DFT results

Q: What does DFT (r2SCAN) give for CuZnGeO4 (Pccm)?
A: The crystal density is 4.97 g cm⁻³, the formation energy ΔEcp relative to the most competing phases is 109 meV/atom and the E_coh is 4.32 eV per atom.

Task: estimate the hybrid DFT (HSE06) result for Li₃TaS₄ (I4̄2m, tetragonal).
Answer: magnetization M 0.00 Bohr magnetons per atom

Q: What does DFT (r2SCAN) give for CsLiMgI₄ (I222, orthorhombic)?
A: The cell volume per atom is 45.7 Å³ per atom.

Q: What does r2SCAN+U give for beta-FeSO₄?
A: The cell volume per atom is 11.9 Å³ per atom.
Experiment gives it a volume of 11.81 Å³/atom (293 K, diffraction).

Task: estimate the r2SCAN0 result for KLiF₂ (I4̄2d, tetragonal).
Answer: calculated electronic band gap 10.08 eV

Q: What does DFT (PBE) give for MgNiMn₂F₈ (Immm, orthorhombic)?
A: The cell volume per atom is 12.5 Å³ per atom.

Q: What does DFT (r2SCAN) give for Na₂LiPb (P6₃/mmc, hexagonal)?
A: The crystal density is 3.88 g cm⁻³, the E_coh is 1.86 eV per atom and the DOS at EF is 0.79 per eV per atom.

Task: estimate the r2SCAN+U result for 2H-CuCrO₂.
Answer: magnetization M 0.00 Bohr magnetons per atom

Q: What does DFT (r2SCAN) give for Li₂Cd₂Se₃ (P4̄m2, tetragonal) (without spin polarization)?
A: The heat of formation is -1.03 eV per atom.

Q: What does an independent-particle absorption spectrum (r2SCAN+U, shifted to HSE06's gap) give for MgCr2O4 (Fd-3m) (gap: HSE06, wavelength: 589, thickness: 500)?
A: The Abbe number Vd is 35.7.

Task: estimate the hybrid DFT (HSE06) result for LiBeVO₄ (I4̄, tetragonal).
Answer: calculated lowest direct bandgap 5.36 eV

Q: What does r2SCAN+rVV10 give for La₃AlC (Pm3̄m, cubic)?
A: The magnetization M is 0.00 Bohr magnetons per atom.

Q: What does derived from G₀W₀@HSE06 give for PbV₂O₆ (Pnma, orthorhombic)?
A: The G0W0 correction to the HSE06 band gap is 0.58 eV.

Task: estimate the r2SCAN+rVV10 result for ZrBr₂ (Pmn2₁, orthorhombic).
Answer: magnetization M 0.00 Bohr magnetons per atom

Q: What does r2SCAN+U give for double perovskite Ba₂CdWO₆ (Fm3̄m, cubic)?
A: The heat of formation is -2.64 eV per atom.

Task: estimate the DFT (r2SCAN) result for HfOs2B2 (Fddd) (no spin).
Answer: crystal density 14.20 g cm⁻³, E_coh 7.34 eV per atom and DOS at EF 0.33 per eV per atom